DFT results

- Fe5Co6Zn (Immm, No. 71): DFT (r2SCAN) cell volume per atom 11.4 Å^3/atom
- Ca5AgGa2 (I4/mcm, No. 140): DFT (r2SCAN) Fermi-level density of states 0.70 per eV per atom
- K3Y3TcO8 (R-3m, No. 166): DFT (r2SCAN) me* (∥ ab) 4.5 m_e, electron effective mass along [001] 9.2 m_e
- LiAuSn (P63/mmc, No. 194): DFT (r2SCAN) cell volume per atom 19.3 Å^3/atom; vs experiment: volume 19.01 Å³/atom (diffraction)